Calculations on AlO(OH) in Pmn21 with SCAN yield a computed energy band gap of 6.91 eV.
Calculations on antifluorite K$_2$Te with DFT (PBE) yield a computed energy band gap of 2.14 eV.
Calculations on Na$_2$S$_6$Sn$_2$Zn in Fdd2 (using the r2SCAN-rVV10 relaxed structure) with G₀W₀@r²SCAN yield a computed energy band gap of 3.41 eV. Experimentally, Na2S6Sn2Zn (Fdd2) has a band gap of 2.71 eV (orthorhombic).
With optB86b-vdW, we obtain for Nb$_2$O$_{15}$Pb$_2$Se$_4$ in C2/c a computed energy band gap of 2.71 eV. Experiment gives Nb2O15Pb2Se4 (monoclinic) a band gap of 3.15 eV.
Calculations on KBH4 in P42/nmc with optB88-vdW yield a computed energy band gap of 6.06 eV.
With HSEsol, we obtain for MnO$_4$Pb$_2$ in P$\bar{4}$2$_1$c a computed energy band gap of 2.41 eV.
Calculations on orthorhombic LaO$_3$Sc with PBE+D3 yield a computed energy band gap of 3.95 eV. Experimentally, it has a band gap of 6.0 eV (onset of optical conductivity).
With an optimally tuned hybrid with spin-orbit coupling, we obtain for zinc-blende ClCu in F$\bar{4}$3m (geometry: r2SCAN) a computed energy band gap of 3.41 eV. In experiments on it, the band gap is 3.4 eV (direct).
With evGW0, we obtain for B$_3$Cd$_4$O$_{10}$Y in Cm (geometry: r2SCAN) a computed energy band gap of 4.60 eV.
Calculations on BiO$_4$Ta in Pnna with r²SCAN0 yield a computed energy band gap of 5.61 eV. When BiO4Ta (P-1) is measured, the band gap is 2.77 eV (powder, UV-visible diffuse reflectance).
With LC-ωPBE, we obtain for InLa$_4$S$_9$Sb in P4$_1$2$_1$2 (geometry: r2SCAN) a computed energy band gap of 8.03 eV. Experimentally, it has an optical gap of 2.07 eV.
With r²SCAN0, we obtain for α-Bi$_2$Mo$_3$O$_{12}$ a computed energy band gap of 4.85 eV. As measured, Bi2Mo3O12 (P21/c) has a band gap of 2.88 eV.